First-principles data

Measurements on unstrained ZrSi2 (Cmcm) find a volume of 16.71 Å³/atom (diffraction). DFT (PBEsol) gives ZrSi2 in Cmcm (+0.75% uniaxial strain along [100]) a volume of 16.4 Å³ per atom.
When unstrained BaNb2O6 (P21/c) is measured, the volume is 13.86 Å³/atom (diffraction). DFT (r2SCAN) gives orthorhombic BaNb<sub>2</sub>O<sub>6</sub> in Pmma (+1.6% (010) biaxial strain) a volume of 14.5 Å³ per atom.
DFT (PBEsol) predicts that cubic HfTa in Pm-3m (-0.75% (001) biaxial strain) has a volume of 19.3 Å³ per atom.
PET-MAD-S 1.6 (machine-learned potential) gives Pt6GaSn in Fm-3m (at 3 GPa) a volume of 15.4 Å³ per atom.
DFT (PBEsol) gives tetragonal CaPt<sub>2</sub>AlGa in P4/nmm a volume of 18.2 Å³ per atom.
DFT (r2SCAN) gives trigonal ordered CsLaTe<sub>0.5</sub>Se<sub>1.5</sub> in P3m1 (+1% (11-20) biaxial strain) a volume of 38.6 Å³ per atom.
MACE-MPA-0 (machine-learned potential) gives Ni2CuSn4 in R-3m a volume of 19.4 Å³ per atom.
r2SCAN+rVV10 predicts that GeMoSe3Te in Pm has a volume of 23.7 Å³ per atom.
PBEsol+D3 gives rhombohedral SiCl<sub>3</sub> in R-3 a volume of 27.1 Å³ per atom.
DFT (r2SCAN) predicts that tetragonal VNi in P4/mmm (-0.5% strain applied along the [001] axis) has a volume of 11.6 Å³ per atom.
DFT (PBEsol) gives In4Sn4Bi3Sb in P-43m (at 2 GPa) a volume of 30.8 Å³ per atom.
mBEEF predicts that trigonal ordered Al<sub>0.25</sub>Ga<sub>0.75</sub>P in P3m1 has a volume of 20.4 Å³ per atom.
DFT (r2SCAN) gives tetragonal Ni<sub>3</sub>B<sub>2</sub> in P4/mbm (at 6 gigapascals) a volume of 8.1 Å³ per atom.
DFT (PBEsol) gives Sc2PdSb3 in P-4m2 (+1.5% biaxial strain in the (001) plane) a volume of 22.2 Å³ per atom.
hybrid DFT (HSE06) gives stannite Cu<sub>2</sub>CdSiTe<sub>4</sub> in I-42m (-3% (100) biaxial strain) a volume of 27.5 Å³ per atom.
In the lab, C8H18N2O4 (C2/m) at ambient pressure shows a volume of 8.38 Å³/atom (298 K, diffraction). PET-OMat-S+D3(BJ) (machine-learned potential) predicts that C8H18N2O4 in C2/m (at 3 GPa) has a volume of 7.1 Å³ per atom.